Simulation summary

| Formula | Symmetry | Theory | Result | experiment |
|---|---|---|---|---|
| tetragonal As2CaPd2 | I4/mmm, no. 139 | DFT-r2SCAN | crystallographic density Dx 7.054 g cm⁻³; average nearest-neighbor distance ⟨dNN⟩ 2.650 angstrom; lattice parameter a 4.302 angstrom; lattice constant c 10.24 angstrom; average Ca-site bond length (18 nearest neighbors) 3.377 angstrom | a = 4.282, c = 10.088 Å (ThCr2Si2-type, collapsed tetragonal, powder XRD) |
| V2F | Fmmm | DFT-PBEsol | crystallographic density Dx 5.602 g cm⁻³; average nearest-neighbor distance ⟨dNN⟩ 1.910 angstrom; lattice parameter a 3.083 angstrom; unit-cell edge length b 3.917 angstrom; lattice constant c 11.87 angstrom; average distance from the V site to its first coordination shell 1.910 angstrom | - |
| monoclinic N4PbSi2 | Pm, no. 6 | DFT-PBEsol | crystallographic density Dx 6.232 g cm⁻³; average nearest-neighbor distance ⟨dNN⟩ 1.830 angstrom; lattice parameter a 7.608 angstrom; unit-cell edge length b 3.091 angstrom; lattice constant c 8.060 angstrom; β (conventional cell) 116.1 ° | - |
| monoclinic CaCl5Co | C2/c, no. 15 | DFT-PBEsol | crystallographic density Dx 2.972 g cm⁻³; average nearest-neighbor distance ⟨dNN⟩ 2.302 angstrom; lattice parameter a 10.33 angstrom; unit-cell edge length b 7.229 angstrom; lattice constant c 8.964 angstrom; β (conventional cell) 112.7 ° | - |